When Sc6InAlN8 (space group Pmmm, no. 47) (uniaxially strained by +0.75% along [100]) is calculated with PBE, the volume is 11 Å³ per atom. We ran PBE on Cs2TiGe3O9 (space group P63/m, no. 176) (biaxially strained by -1.5% in the (0001) plane) and found that its volume is 16 Å³ per atom. As measured, unstrained Cs2TiGe3O9 (P63/m) has a volume of 15.46 Å³/atom (diffraction).